Computed values

| crystal | space group | expt. | functional | remark | result |
|---|---|---|---|---|---|
| RbAuTe | Cmcm, orthorhombic | - | HSE06 | - | computed E$_{gap}$ 1.73 eV |
| ordered Ba$_{0.5}$Sr$_{0.5}$MgS$_2$ | Cm, monoclinic | - | r2SCAN+rVV10 | without LO-TO splitting | highest optical phonon frequency at Γ 408 cm-1 |
| LaAu | Cmcm, orthorhombic | - | r2SCAN+rVV10 | - | magnetization M 0.00 μ_B/atom |
| Nb$_4$CoBe | P4/mcc, tetragonal | - | r²SCAN | - | Allen-Dynes logarithmic average frequency ω$_{ln}$ calculated with the r2SCAN functional 16.3 meV; clean-limit London penetration depth (r2SCAN) 92 nm; ξ$_{clean}$ 12 nm; r2SCAN superconducting gap anisotropy on the Fermi surface 29 %; λ⟨ω²⟩ (r2SCAN) 436 meV² |
| Li$_3$NbO$_4$ | I$\bar{4}$3m, cubic | - | PBE0 | - | formation energy from the elements -2.52 eV per atom |
| Zr$_3$CN$_2$ | I4/mmm, tetragonal | - | PBEsol | - | room-temperature resistivity 12.9 uOhm cm |
| Na$_2$LiSbS$_4$ | I$\bar{4}$2m, tetragonal | - | r2SCAN, of the electrons alone, at long wavelengths | - | refraction index 2.150; refractive index anisotropy (Δn) 0.084 |
| Be<sub>2</sub>C<sub>6</sub>N<sub>6</sub>Os | P-3m1, #164 | - | r2SCAN+rVV10 | - | total (electronic + ionic) dielectric constant 3.8 |
| WSCl$_4$ | I4/m, tetragonal | - | r2SCAN+rVV10 | - | magnetization M 0.00 μ_B/atom |
| La$_4$PtZn | Pmn2$_1$, orthorhombic | - | anisotropic Eliashberg theory in r2SCAN | - | Tc within anisotropic Migdal-Eliashberg theory at the r2SCAN level 4.8 K |
| LiPtTe | F$\bar{4}$3m, cubic | - | r2SCAN with the coupling to phonons | - | electronic specific heat coefficient γ calculated with r2SCAN 5.44 mJ/(mol K²) |
| NaHg | Fd$\bar{3}$m, cubic | NaHg (Cmcm): volume = 25.26 Å³/atom (diffraction) | PBE | - | V/N 25.5 Å^3/atom |